A15 Ta3Au
functional: DFT-PBEsol
atomic volume: 17.3 Å3/atom
experiment: volume = 17.78 Å³/atom (diffraction)